| compound | symmetry | measured | method | result |
|---|---|---|---|---|
| F6LiRbTe | P312, No. 149 | - | HISS | calculated band gap 5.62 eV |
| RuTa2 | P4/mmm, No. 123 | - | MS0 | density of states within about 0.2 eV of the Fermi level 0.675 states/eV per atom; energy relative to the I4/mmm structure 11.77 meV/atom |
| copper germanium sulphide (Cu2GeS3) | P31m, No. 157 | Cu2GeS3 (Cc): band gap 1.59 eV (exciton photoluminescence) | HSE12s | calculated band gap 0.00 eV |
| AgC2SnTi4 | P-6m2, No. 187 | - | PET-OMat-S (machine-learned potential) | formation energy -0.63 eV/atom |